How well do first-principles methods describe C4H8Cl2N8Zn (P21/c)?

Volume. Calculations give 11.75 Å³/atom with PET-OMat-S+D3(BJ) (machine-learned potential), 11.34 Å³/atom with r2SCAN+rVV10, 11.59 Å³/atom with rVV10 and 11.46 Å³/atom with r2SCAN+D3(BJ). In the lab it is 12.12 Å³/atom (293 K, diffraction).